TiHfO4 (Cmmm)
functional: PBE
CBM effective mass: 0.96 m0

PbCaZrSnO6 (F-43m, cubic)
functional: SevenNet-l3i5 (machine-learned potential)
enthalpy of formation: -2.24 eV per atom

ZnInGaTe4 (C2)
functional: LAK
remark: doubtful
CBM effective mass: 0.25 m0

auricupride (AuCu3)
functional: PET-OMAD-S (machine-learned potential)
bulk modulus K: 151 GPa
observed: bulk modulus = 152 GPa

WRu3O8 (P2/m, monoclinic), (001) in-plane biaxial strain of +4.5%
functional: r2SCAN+rVV10
remark: doubtful: the average over energy may be far from the value at the Fermi level itself, and can even change the other way
near-Fermi-level density of states (DOS, window half-width ≈ 0.4 eV): 0.594 states/eV per atom

CeO (Fm-3m)
functional: MS2
calculated band-gap energy: 0.00 eV

Mg3CdZn2S6 (P3m1, trigonal)
functional: PBEsol
CBM effective mass: 0.19 m0

HfZrSi2O8 (I-4m2, tetragonal), (001) in-plane biaxial strain of +3%
functional: LDA
a-axis length: 6.738 Å
lattice parameter c: 5.830 Å
crystal density: 5.695 g/cc
mean nearest-neighbor separation: 1.719 Å
minimum first-shell distance around Zr: 2.180 Å
maximum first-shell Zr–neighbour separation r_max: 2.224 Å

GeSiO4 (P-3m1), at 6 GPa
functional: MACE-MPA-0+D3(BJ) (machine-learned potential)
atomic volume: 18.2 Å³/atom

YIn4N5 (I4/m, tetragonal), (001) in-plane biaxial strain of +1.5%
functional: mBJ
harmonic mean of the directional hole effective masses: 0.638 m0

Au2MnSnS4 (I-42m, tetragonal)
functional: PBE
near-Fermi-level density of states (DOS, window half-width ≈ 0.2 eV): 0.229 states/eV per atom
DOS spin polarization near EF: 22.29 %
maximum atom-resolved spin moment: 3.930 Bohr magnetons

Mo2SeS3 (P3m1)
functional: rev-vdW-DF2
remark: doubtful
CBM effective mass: 0.60 m0

VW3Si4 (Pmm2, orthorhombic)
functional: PET-OMAD-S (machine-learned potential)
enthalpy of formation: -0.19 eV per atom

PbGe3 (P-6m2, hexagonal)
functional: PBE
bulk modulus K: 45 GPa

CrPS4 (C2/m, monoclinic), in the ferromagnetic phase
functional: optB88-vdW
maximum atom-resolved spin moment: 2.950 Bohr magnetons
observed: CrPS4 (C2/m): ordered moment = 2.8 μB (for Cr, give or take 0.1, at 3 K, by neutron diffraction, on a powder)

LiTi2Se4 (Fd-3m, cubic)
functional: MACE-MPA-0 (machine-learned potential)
isotropic shear modulus μ (Hill approximation): 15.26 GPa
E_VRH: 41.00 GPa
single-crystal elastic constant C11: 55.99 GPa
single-crystal elastic constant C12: 37.45 GPa
single-crystal elastic constant C44: 21.31 GPa